Simulation summary

| formula | space group | case | functional | remark | result | experiment |
|---|---|---|---|---|---|---|
| TiSnSe3 | #62 | - | r2SCAN+rVV10 | - | density 5.45 g/cm³; energy above competing phases 15 meV/atom; cohesive energy 4.26 eV/atom | - |
| Ge2Te3 | C2/m | - | HSE | - | computed band gap 1.6 eV | - |
| InAl31Ge16Te16 | P2 | - | HSEsol | - | computed band gap 1.5 eV | - |
| Ba3Sc4O9 | #166 | - | HSE | - | computed band gap 5.0 eV | - |
| Bi3RuO7 | #20 | - | r2SCAN+rVV10 | - | volume 14 Å³/atom | - |
| (01-111) SrSn3Se4 surface | #166 | slab: large | the study of adsorption in HSE06+D4 (starting from r2SCAN+rVV10's structures) | - | adsorption energy of H by HSE06+D4 1.18 eV | - |
| Ba5Ga6O14 | #36 | Si interstitial | r²SCAN | - | volume that one added Si atom takes up 34.5 Å³; change of the cell's net moment with one Si atom added 0.00 μB | - |
| RbBiO2 | #15 | - | an optimally tuned hybrid with spin-orbit coupling | - | computed band gap 3.7 eV | - |
| MnNi7 | #225 | - | r²SCAN | - | shear modulus 102 GPa; Young's modulus 263 GPa | - |
| CaI2 | P-3m1 | - | HSE06+D3 | - | computed least direct gap 5.24 eV; computed band gap with spin-orbit coupling 4.06 eV; density 4.27 g/cm³; energy above competing phases -694 meV/atom | band gap = 6.0 eV, density = 3.96 g/cm³ (hexagonal) |
| alumotantite (aluminum tantalate) | - | - | G0W0 with the Bethe-Salpeter equation (from r2SCAN) | estimated for the indirect exciton, with the direct one at 5.10 eV | computed optical gap by G0W0 and the Bethe-Salpeter equation 4.96 eV | - |
| Rh2TaGa | #139 | - | r²SCAN | - | volume 15 Å³/atom | - |
| Li3MnO3 | #136 | - | r²SCAN | - | density 2.98 g/cm³; energy above competing phases 20 meV/atom; cohesive energy 4.44 eV/atom | - |
| AgGaTeSe | #24 | - | r²SCAN | - | density 5.76 g/cm³; energy above competing phases 13 meV/atom; cohesive energy 3.05 eV/atom | - |
| CuIn3Sb2Te2 | #115 | - | r2SCAN+rVV10 | - | volume 32 Å³/atom | - |
| Mg2Rh3Sn | Cmmm | (131) surface | r²SCAN | - | surface energy 1.7 J/m2 | - |
| Co3NiSi8 | Pm-3m | dilute Ga solute | r²SCAN | - | heat of solution of Ga 0.33 eV; heat of solution of Ga at saturation 0.46 eV; change of volume by one atom of Ga 3.3 Å³ | - |
| (111) gamma-iron disilicide surface | - | - | r²SCAN | - | work function 5.1 eV | FeSi2 (Cmce): work function = 4.7 eV (film, ultraviolet photoelectron spectroscopy) |
| MgHg4In2Te8 | #119 | - | r2SCAN+rVV10 | - | net magnetic moment 0.0 μB/atom | - |
| BeAlB | #216 | - | r²SCAN | - | volume 10 Å³/atom | - |
| Cu5Zn8 | #217 | - | r²SCAN | - | bulk modulus 126 GPa | bulk modulus = 121 GPa (synchrotron powder XRD in a diamond anvil cell to 50 GPa) |
| CeNp3O8 | #65 | - | r²SCAN | - | net magnetic moment 0.8 μB/atom | - |
| Ba3Sc2MoO9 | P-3m1 | - | r²SCAN | - | density 5.88 g/cm³; energy above competing phases -59 meV/atom; cohesive energy 6.27 eV/atom | - |
| LaVGe3 | #194 | - | GGA-PBEsol | - | density 7.23 g/cm³; energy above competing phases -41 meV/atom; states at Fermi level 0.43 per eV per atom | - |
| ilmenite-type MgMnO3 | - | - | r²SCAN | - | net magnetic moment 0.0 μB/atom | - |
| CuIn2Se3I | #8 | - | r²SCAN | - | volume 29 Å³/atom | - |
| (211) MnPt7 surface | #225 | - | r2SCAN+rVV10 | - | surface energy 2.4 J/m2 | - |
| (021) ZrTi2Co surface | #63 | slab: large | BEEF-vdW, on RPBE's structures | - | adsorption energy of C by BEEF-vdW -0.04 eV; adsorption energy of O by BEEF-vdW -3.18 eV; adsorption energy of C less that of O by BEEF-vdW 3.145 eV | - |
| Ca3PI3 | #214 | - | r²SCAN | - | shear modulus 17 GPa; Young's modulus 42 GPa | - |
| (001) FeGaAl surface | #47 | - | r²SCAN | - | work function 4.5 eV | - |
| (130) Ti3CAs surface | #63 | - | RPBE | - | adsorption energy of CO by RPBE -1.824 eV | - |
| (001) Y6Ga3O2 surface | #139 | - | r2SCAN+rVV10 | - | surface energy 1.0 J/m2 | - |